cubic Zn2Si [Fm-3m], (001) in-plane biaxial strain of -1% | PET-MAD-S 1.6 (machine-learned potential) | lowest zone-centre optic mode frequency (negative when imaginary): 124.0 cm^-1
trigonal InAl2P2N [P3m1] | r2SCAN | lowest zone-centre optic mode frequency (negative when imaginary): 78.01 cm^-1 | mean phonon thermal conductivity κph at a temperature of 300 K: 30.68 W m-1 K-1 | 300 K lattice thermal conductivity (LTC) transverse to the c axis: 35.46 W m-1 K-1 | lattice thermal conductivity parallel to c (300 K): 21.13 W m-1 K-1 | orientation-averaged phonon thermal conductivity at 300 K for isotopically pure material: 30.74 W m-1 K-1
trigonal Hf2CoPtGe2 [P3m1] | r2SCAN-L | average volume per atom: 16.6 Å^3/atom
ZnSnSb2 [R3m] | r2SCAN | average volume per atom: 31.5 Å^3/atom
BaSr4N2S2 [C2/m] | PBEsol | lowest zone-centre optic mode frequency (negative when imaginary): 39.86 cm^-1
tetragonal WPt3In2 [P4/mmm], constrained to the WNi3In2 lattice | r2SCAN | lowest zone-centre optic mode frequency (negative when imaginary): 82.42 cm^-1
triclinic Sr2Al2Si2P5N [P1] | PET-OMAD-S (machine-learned potential) | Debye temperature derived from elastic moduli: 398.1 K
trigonal TaV2S5Se [P3m1] | r2SCAN+D3(BJ) (remark: doubtful) | average volume per atom: 18.5 Å^3/atom
orthorhombic RuAl [Amm2] | HSE06 | average volume per atom: 15.2 Å^3/atom [experiment: RuAl (Pm-3m): volume 13.39 Å³/atom (diffraction)]
orthorhombic Y2Ni2Ga [Immm], (001) in-plane biaxial strain of +1.5% | LDA | density of states N(E) averaged over approximately EF ± 0.2 eV: 0.665 states/eV per atom | E(ε) − E(0): 3.873 meV per atom | mean in-plane stress (negative in compression): 2.428 GPa
Ta2ZrN3 [P-62c] | PBEsol | average volume per atom: 11.8 Å^3/atom
B1 ZnO, +1% uniaxial deformation along [001] | TPSS | calculated minimum direct band gap: 2.088 eV [experiment: unstrained ZnO (P63mc): band gap 3.37 eV (300 K)]
rhombohedral Li2NbPO6 [R-3] | PBEsol | ΔEf: -2.34 eV per atom
MgZn2Cd4O7 [Imm2] | PBEsol | bulk modulus B0: 116 GPa
tetragonal InGa2AlSb4 [I-4] | HSE06 | ΔEf: -0.25 eV per atom
trigonal TiMo5 [P-3m1] | r2SCAN | Drude ħω_p (rms average over x, y and z): 6.743 eV | ħω_p,ab: 6.930 eV | Drude ħω_p (c-axis component): 6.353 eV | mean ρ0 × λ over crystal directions: 8.194 10⁻¹⁶ Ω m² | in-plane ρ0 × λ (⊥ c): 7.902 10⁻¹⁶ Ω m² | ρ0λ along c: 8.847 10⁻¹⁶ Ω m²
IrAuCu2 [R3m], on the lattice of NiAuCu2 | HISS | calculated VBM–CBM gap: 0.00 eV
hexagonal Li2AuCuTe2 [P-6m2] | PBEsol | lowest zone-centre optic mode frequency (negative when imaginary): -80.54 cm^-1
cubic BaSi2 [P4332], (111) in-plane biaxial strain of -1% | HISS | calculated VBM–CBM gap: 0.49 eV [experiment: unstrained BaSi2 (phase not stated): band gap 1.3 eV (indirect, approximate)]
hexagonal WHf3S8 [P-6m2] | optB88-vdW | density of states N(E) averaged over approximately EF ± 0.4 eV: 0.233 states/eV per atom
tetragonal Li2ClBr [P-4m2] | HSE06+BSE | binding energy Eb of the lowest-energy direct exciton: 0.841 eV | E_opt (first bright exciton): 5.475 eV | RI at 589 nm (incl. excitons): 1.819
ScSb3Se4S2 [Pm] | r2SCAN+D3(BJ) | ΔEf: -0.75 eV per atom
V4Co4SiGe3 [P-43m], at 8 GPa | HSE06 | average volume per atom: 12.8 Å^3/atom
tetragonal Ga7P2As2Sb3 [I-4m2] | SCAN+rVV10 | average volume per atom: 24.2 Å^3/atom